First-principles data

Formula, Symmetry, System, experiment, Functional, Remark, V/N [Å3/atom]
L12 LaSn₃, -, -, volume = 27.34 Å³/atom (diffraction), HSE06, -, 27.5
LuSbO₄, I4₁/a, -, -, BEEF-vdW, -, 12.7
Cd3P2O8, P-1, -, Cd3P2O8 (Cmce): volume = 12.59 Å³/atom (diffraction), r²SCAN, -, 13.2
TaAs₂PO₁₀, Fmmm, at 8 GPa, -, MACE-MPA-0 (machine-learned potential), -, 9.9
H4Hg2N2BrCl, Pmm2, -, -, PET-OMAD-S (machine-learned potential), -, 15.4
YPdAl₅, P4/mmm, -, -, r2SCAN+D3(BJ)-ATM, -, 18.0
MgZr4N5, Immm, -1.5% biaxial strain in the (001) plane, -, PET-OMAD-S (machine-learned potential), -, 11.3
W₃Se₄STe, Cm, at 1 GPa, -, r2SCAN+D3(BJ), -, 20.5
Li₄FeN₂, Immm, -, -, r²SCAN, doubtful: this method may have relaxed the cell to another structure than the given one, 12.4
Pb₂IrO₄, I4/mmm, -, -, MACE-MPA-0 (machine-learned potential), -, 14.5
Nb₈CuNi₃In₁₂, R-3m, -, -, PET-OMat-S (machine-learned potential), -, 18.7
Ta2PdNiSi4, Pm, -, -, PBEsol, -, 14.4